First-principles data

[r2SCAN] Na₂Ca₂SbBi (space group P4mm, #99): volume = 35.7 Å³ per atom
[SG4] Zr₅Ru (space group Cmmm, #65): volume = 20.5 Å³ per atom
[r2SCAN] Mn5HgS2Te4 (space group P3m1) (remark: not the ground state): volume = 29.2 Å³ per atom
[revTPSS] BeHg₃Te₄ (space group P-4m2, #115): volume = 31.9 Å³ per atom
[optPBE-vdW] LaO (space group Fm-3m, #225): volume = 17.3 Å³ per atom
[HSE06] WTi₅ (space group R32, #155): volume = 16.9 Å³ per atom
[rVV10] 2H-VTe2 (space group P63/mmc): volume = 26.6 Å³ per atom [measured: VTe2 (C2/m): volume 24.47 Å³/atom (diffraction)]
[rSCAN] L12 PtNi3 (space group Pm-3m): volume = 11.9 Å³ per atom
[r2SCAN] ordered Zr₀.₅Ti₀.₅B₂ (space group Immm, #71): volume = 9.5 Å³ per atom
[PET-OMat-S (machine-learned potential)] L12 MnNi₃ (space group Pm-3m, #221), +2% strain applied along the [110] axis: volume = 11.3 Å³ per atom [measured: unstrained MnNi3 (Pm-3m): volume 11.60 Å³/atom (diffraction)]
[EAM (force field)] Ti₂Cu₃Ag (space group P-6m2, #187): volume = 15.2 Å³ per atom
[r²SCAN+D3(BJ)] Cd₅OSe₄ (space group I-4m2, #119): volume = 25.2 Å³ per atom